With PBE+D3, we obtain for ordered Ga0.25In0.25Al0.5N in P4/mmm a calculated Eg of 1.13 eV.
With revPBE, we obtain for γ-TiCu a calculated Eg of 0.00 eV.
With HSE06@PBE, we obtain for SnCdO2 in P4mm (at a pressure of 6 GPa) a calculated Eg of 0.62 eV.
With DFT-PBEsol, we obtain for tetragonal TlSe a calculated Eg of 0.00 eV. In the lab, it shows a band gap of 0.74 eV.
With DFT-PBE, we obtain for wurtzite SiGe in P63mc (+2% uniaxial strain along [1-100]) (remark: doubtful: the gap is so narrow that the bands may be crossed or inverted) a calculated Eg of 0.13 eV. In the lab, Si0.5Ge0.5 (alloy, amorphous) shows an optical gap of 1.45 eV (film, hydrogenated a-Si,Ge:H, about 50 at.% Ge, glow discharge, Tauc plot).
With WC, we obtain for rocksalt GaN a calculated Eg of 0.49 eV. Experimentally, GaN (wurtzite, P63mc) has a band gap of 3.39 eV (298 K).
With HSEsol, we obtain for CsSb in F-43m a calculated Eg of 0.00 eV. Experimentally, CsSb (P212121) has a band gap of 0.8 eV.
With hybrid DFT (HSE06), we obtain for SnGe2Te3 in P4/mmm (at a pressure of 8 GPa) a calculated Eg of 0.00 eV.
Calculations on TaNbO5 in Pm with PBE0 yield a calculated Eg of 3.78 eV.
Calculations on Li4SrSe2Br2 in P4/mmm (+1.5% uniaxial strain parallel to [110]) with PW91 yield a calculated Eg of 2.75 eV.
With revPBE, we obtain for a sheet of ordered Hf0.5Zr0.5SeTe (in-plane εxx = εyy = +2.4%) (remark: doubtful: the gap is so narrow that the bands may be crossed or inverted) a calculated Eg of 0.12 eV.
With BLYP, we obtain for BaMgTi2O6 in Pmm2 a calculated Eg of 2.59 eV.
With DFT-PBEsol, we obtain for a sheet of ordered GeS0.5Se0.5 (in-plane εxx = εyy = +2.4%) a calculated Eg of 1.50 eV.
With HSE06@PBE, we obtain for BaPbZr2O6 in Pmm2 (-1% uniaxial strain along [010]) (remark: doubtful: the k-points may have missed a band edge, or a crossing of bands) a calculated Eg of 5.25 eV.
Calculations on Ca3AsP in Pm-3m with r²SCANh yield a calculated Eg of 1.07 eV.
With hybrid DFT (HSE06), we obtain for a sheet of MoSeTe (in-plane εxx = εyy = +1.5%) a calculated Eg of 1.64 eV.
Calculations on SrCl2 in Pnnm with hybrid DFT (HSE06) yield a calculated Eg of 6.57 eV. As measured, SrCl2 (Fm-3m) has a band gap of 7.5 eV (Cl K and L2).
Calculations on HfGeO4 in Pmn21 with DFT-PBEsol yield a calculated Eg of 2.09 eV.
Calculations on ZrSiC2 in P3m1 with DFT (r2SCAN) yield a calculated Eg of 1.11 eV.
Calculations on rock-salt NaF in Fm-3m with hybrid DFT (HSE06) yield a calculated Eg of 8.91 eV. As measured, it has a band gap of 11.5 eV (approximate value).
Calculations on AlSb (at a pressure of 1.5 GPa) with GW (G₀W₀@PBE) yield a calculated Eg of 1.63 eV. In the lab, AlSb (sphalerite, F-43m) at ambient pressure shows a band gap of 1.6 eV (298 K).
With PBE0@PBE, we obtain for InAl2Sb3 in P3m1 a calculated Eg of 2.13 eV.
With DFT (LDA), we obtain for Ta3NbO10 in Pm (+1.2% biaxial strain in the (001) plane) a calculated Eg of 2.80 eV.
Calculations on a sheet of HfSeTe with hybrid DFT (HSE06) yield a calculated Eg of 0.55 eV.
With HSE06@PBE, we obtain for ordered AlP0.5As0.5 in P-4m2 (ordering with P-4m2 symmetry, 22% of pairs unlike) a calculated Eg of 2.04 eV.
With DFT-PBE, we obtain for PtCu3As2 in P-4m2 a calculated Eg of 0.00 eV.
Calculations on IrIn in Pm-3m (+3% (001) biaxial strain) with WC yield a calculated Eg of 0.00 eV.
Calculations on EuSrTi2O6 in I-42m (+2% (100) biaxial strain) with DFT-PBEsol yield a calculated Eg of 0.00 eV.
With hybrid DFT (HSE06), we obtain for ordered Sc0.5Al0.5N in P4/mmm ([100]–[001] shear strain: +3%) a calculated Eg of 1.74 eV.
With HSE06@PBE, we obtain for a sheet of GeBi2Te4 a calculated Eg of 1.38 eV.
Calculations on 1T-FeCl2 in P-3m1 with r²SCAN+rVV10 yield a calculated Eg of 0.00 eV.
Calculations on α-AlF3 (at a pressure of 6 GPa) with PBE0@PBE yield a calculated Eg of 11.42 eV. In experiments on AlF3 (R-3c) at ambient pressure, the band gap is 11.0 eV (approximate value).